Calculated properties

formula  space group  case  functional  remark  theoretical energy gap [eV]  expt.
orthorhombic ordered KTa$_{0.5}$Nb$_{0.5}$O$_3$  Imm2, #44  ε$_{biax}$ = -1% in the (010) plane  HSE06  doubtful: the cell's symmetry or starting geometry may have kept it from a lower structure  3.14  unstrained KTa0.5Nb0.5O3 (alloy): band gap = 3.6 eV
tetragonal Cs$_2$SeI$_4$  I4/mmm, #139  -  HSE06  -  2.34  -
orthorhombic ordered K$_{0.5}$Li$_{0.5}$CuBr$_2$  I222, #23  +1% [010] uniaxial strain  HSE06  -  3.47  -
Ti2Co2Cu  Immm  -  GGA-PBEsol  -  0.00  -
trigonal HfZrPtSe$_6$  P3m1, #156  strained +2.25% in shear between [11$\bar{2}$0] and [1$\bar{1}$00]  HSE06+D3(BJ)  doubtful: the gap is so narrow that the bands may be crossed or inverted  0.10  -
NaGeAs  P63mc  on the lattice of NaGeP  v2-sregTM  -  0.70  -
trigonal CdZn$_5$S$_5$Se  P3m1, #156  -  CAM-B3LYP  -  5.12  -
hexagonal YbHgSn  P6$_3$mc, #186  -  GGA-PBEsol  -  0.00  -
monoclinic Sb$_2$Ti$_4$O$_{11}$  C2/m, #12  -  CAM-B3LYP  -  6.16  -
MgZn3Se4  Pm  -  DSH  -  3.29  -
hexagonal SrRhP  P6$_3$/mmc, #194  -  HISS+SOC  -  0.00  -
Sb3GaP4  P3m1  on the lattice of In3GaP4  HSE06  -  0.00  -
tetragonal CaAuPdGe$_2$  I$\bar{4}$m2, #119  -  PBEsol+DMFT  -  0.00  -
BiAsO4  I41/a  -  HSE06@PBE  -  4.14  -
cubic MnPd$_2$Pb  Fm$\bar{3}$m, #225  ε$_{biax}$ = -1.2% in the (001) plane  PBEsol+DMFT  -  0.00  -
hexagonal ZrRuAl  P$\bar{6}$2m, #189  -  GGA-PBEsol  -  0.00  -
Hf3LiAl2  P4/mmm  -  r²SCAN  -  0.00  -
rhombohedral SrLaNO  R3m, #160  -  HSE06  -  2.68  -
rhombohedral Na$_2$TaBiO$_6$  R3, #146  -  WC  -  1.39  -
orthorhombic Ta$_2$O$_5$  Pmmn, #59  ε$_{biax}$ = +4.5% in the (001) plane  r²SCAN  -  2.55  unstrained Ta2O5 (orthorhombic): band gap = 4.1 eV
trigonal Sn$_2$TaSe$_4$Te$_2$  P3m1, #156  -  rVV10  -  0.00  -
CuPt-ordered Ga$_{0.5}$Al$_{0.5}$As  R3m, #160  ε$_{biax}$ = -0.75% in the (0001) plane  HLE16  -  1.30  -
GaBNAs  P-6m2  -3% biaxial strain in the (0001) plane, other dimensions held  HSE06+D3  -  0.47  -
cubic CdPo  F$\bar{4}$3m, #216  -  r²SCAN  -  0.00  -
HfRhBi  F-43m  -  sX-LDA  -  0.57  -
trigonal SrMoF$_6$  P312, #149  -  HSE06  -  2.28  -
Rb2PdH6  Fm-3m  -0.8% uniaxial strain along [110]  r²SCAN  -  3.82  -
Hf2Zr2S3Se5  P3m1  +3% biaxial strain in the (0001) plane  r2SCAN+SOC  -  0.84  -
trigonal CsAgSeF$_6$  P312, #149  -  PBEsol+D3(BJ)  -  3.66  -
monoclinic CaTaVO$_6$  Cm, #8  -  GGA-PBEsol  -  2.66  -
trigonal Na$_2$PdC$_2$  P$\bar{3}$m1, #164  -1.2% [0001] uniaxial strain  HSE12s  doubtful: the k-points may have missed a band edge, or a crossing of bands  1.68  unstrained Na2PdC2 (P-3m1): smallest direct gap = 2.09 eV (powder, diffuse reflectance)
monoclinic Bi$_2$AsSe  C2/m, #12  -  BEEF-vdW  -  0.00  -